DFT results

crystal & space group & case & method & remark & result & experimental value \\
\hline
Nb2CPb & P63/mmc & - & GGA-PBEsol & - & volume 16.1 Å³/atom & - \\
ordered Sn0.25Si0.25Ge0.5 & P3m1, trigonal & - & PET-OMAD-S (machine-learned potential) & - & volume 24.7 Å³/atom & - \\
Ga4Cl7 & R-3m & at 6 GPa & GGA-PBEsol & - & hole mass (harmonic mean over directions) 1.431 m_e & - \\
ordered In0.75Al0.25Sb0.5As0.5 & C2, monoclinic & (100) plane strained biaxially by +0.8% & MACE-MPA-0+D3(BJ) (machine-learned potential) & - & volume 30.0 Å³/atom & - \\
Mo4TiN5 & R-3m, rhombohedral & - & GGA-PBEsol & - & calculated band gap 0.00 eV & - \\
GaAlNP & P-6m2 & - & PET-OMAD-S (machine-learned potential) & without LO-TO splitting & highest zone-center phonon frequency 578 cm-1 & - \\
ScBiO3 & R3c & - & PW91 & - & volume 14.1 Å³/atom & ScBiO3 (C2): volume 13.73 Å³/atom (diffraction) \\
BaSrHfSnO6 & P4/n, tetragonal & - & GGA-PBE & - & highest zone-centre vibration of the computed cell 763.3 cm⁻¹; energy relative to the I-4 order -1.239 meV/atom & - \\
SbBN2 & R3m, rhombohedral & using the AlBN2 cell parameters & r2SCAN meta-GGA & - & mean distance to the nearest neighbour 1.593 Å; mean distance from the Sb site to its 4 nearest neighbours 1.976 Å & - \\
Ge2OF2 & C2/m & - & r2SCAN+rVV10 & doubtful: two programs disagree under rev-vdW-DF2 & lattice constant b 7.672 Å; mean distance to the nearest neighbour 1.912 Å; longest distance from Ge to its first shell of neighbours 1.925 Å & - \\
ordered W0.5Mo0.5Se0.5STe0.5 & - & nanosheet, uniaxial ε = +1.6% along the shortest lattice translation & GGA-PBEsol & - & energy relative to the unstrained cell 2.730 meV/atom; uniaxial stress, positive in tension 1.825 N/m & - \\
In2B5P7 & R3m, rhombohedral & - & GGA-PBEsol & - & volume 14.6 Å³/atom & - \\
BaPbTiSnO6 & Aem2, orthorhombic & - & GGA-PBE & - & density 6.614 g/cm³; mean distance to the nearest neighbour 2.063 Å; lattice constant a 7.831 Å; lattice constant b 7.838 Å; lattice constant c 9.932 Å & - \\
RbKCl2 & P4/mmm & +1.5% uniaxial strain along [100] & r2SCAN meta-GGA & - & static dielectric constant 5.2 & - \\
SnAl2 & P-3m1, trigonal & using the GaAl2 cell parameters & GGA-PBE & - & lowest optical phonon at the zone centre (negative if imaginary) 55.20 cm⁻¹ & - \\
ordered W0.5Mo0.5PI & Pmc21, orthorhombic & (010) plane strained biaxially by -1.5% & r2SCAN+D3(BJ) & - & volume 21.9 Å³/atom & - \\
Al7As3PSb3 & P1, triclinic & - & PET-OMat-S+D3(BJ) (machine-learned potential) & without LO-TO splitting & highest zone-center phonon frequency 408 cm-1 & - \\
La2ScAl3O9 & Cmmm, orthorhombic & - & r2SCAN meta-GGA & - & hole mass (harmonic mean over directions) 0.858 m_e & - \\
4H-SnS2 & P63mc & - & r2SCAN+rVV10 & - & volume 23.0 Å³/atom & - \\
Na4PbO3 & Cc & - & r2SCAN meta-GGA & - & formation energy -1.45 eV/atom & - \\
SiSn & P63mc & - & optB88-vdW & - & bulk modulus 55 GPa & - \\
ordered Cd0.5Zn0.5SnO3 & R3, rhombohedral & - & GGA-PBEsol & - & bulk modulus 148 GPa & - \\
ErNbC2 & R-3m, rhombohedral & - & GGA-PBEsol & - & density of states at the Fermi level 1.761 states/eV per atom; mean Fermi velocity 0.957 10⁵ m/s; spin polarisation near the Fermi level -89.14 %; largest spin moment on one atom 2.735 μB & - \\
ZnAl2SiO6 & I4/m, tetragonal & - & r2SCAN+D3(BJ) & - & mean electron effective mass 0.35 m_e & - \\
rock-salt lithium hydride & - & +2% [111] uniaxial strain, lateral dimensions fixed & GW (G0W0@PBEsol) & - & calculated smallest direct gap 4.739 eV & - \\
A15 Mo3Si & Pm-3n & -1% biaxial strain in the (110) plane & GGA-PBE & - & density 9.006 g/cm³; mean distance to the nearest neighbour 2.511 Å; shortest distance from Mo to its first shell of neighbours 2.427 Å; longest distance from Mo to its first shell of neighbours 3.012 Å; strain normal to the (110) plane 0.837 % & unstrained Mo3Si (Pm-3n): density 8.968 g/cm³ (X-ray) \\
InBSF4 & F-43m & - & GGA-PBEsol & - & formation energy -1.86 eV/atom & - \\
ordered Sn0.5Ge0.5 & P63mc, hexagonal & - & GGA-PBE & - & formation energy 0.04 eV/atom & - \\
ordered Ca0.5Ba0.5HfO3 & Amm2, orthorhombic & - & mBJ & doubtful & hole mass (harmonic mean over directions) 2.333 m_e & - \\
WNb2CrN4 & P-3m1, trigonal & - & GGA-PBE & not the ground state & volume 10.2 Å³/atom & - \\
CuPt-ordered In0.5Ga0.5P & R3m, rhombohedral & uniaxial [0001] strain of +0.5% & PW91 & - & volume 23.8 Å³/atom & - \\
yttrium tantalate & I-4m2, tetragonal & - & GGA-PBEsol & - & calculated smallest direct gap 3.018 eV & YTaO4 (C2/c): band gap 5.0 eV (transmittance) \\